DFT results

InB3N4 (Cm), biaxial ε_∥ = +0.5%, (001) plane / r²SCAN / volume: 9 Å³ per atom
Re4S4Te3Se (R3m), biaxial ε_∥ = +1%, (0001) plane / rMS-RPBEl / volume: 21 Å³ per atom
MnCo2Sn4 (R-3m) / r²SCAN+rVV10 / volume: 17 Å³ per atom
MgCdSSe (P3m1), +1% biaxial strain in the (0001) plane / PBEsol / volume: 26 Å³ per atom
In2Ga2PSb3 (P3m1) / r²SCAN / volume: 30 Å³ per atom
Au6BSn2 (Fm-3m) / r²SCAN+rVV10 / volume: 18 Å³ per atom
Y6C3Se2S (C2/m) / HSE06 / volume: 20 Å³ per atom
Co6SiGe (Fm-3m) / PET-OMat-S (machine-learned potential) / volume: 11 Å³ per atom
zinc blende gallium nitride / CHGNet 0.3.0 (machine-learned potential) / volume: 12 Å³ per atom [experiment: GaN (P63mc): volume = 11.52 Å³/atom (diffraction)]
thortveitite-type scandium disilicate / PET-OMat-S (machine-learned potential) / volume: 12 Å³ per atom [experiment: volume = 11.47 Å³/atom (diffraction)]
NbMoSe3Te (P3m1) / HSE06+D3(BJ) / volume: 20 Å³ per atom
alpha-Sr2VO4 (I4/mmm), +2% biaxial strain in the (001) plane / rMS-RPBEl / volume: 14 Å³ per atom [experiment: unstrained Sr2VO4 (I4/mmm): volume = 13.22 Å³/atom (diffraction)]
TaW4N5 (Amm2) / PBEsol / volume: 10 Å³ per atom
Pd4Au (Immm) / PBEsol / volume: 15 Å³ per atom
WNi3Zn2 (P4/mmm) / optB88-vdW / volume: 13 Å³ per atom
Rb2Mg2AsSb (P4mm) / optPBE-vdW / volume: 32 Å³ per atom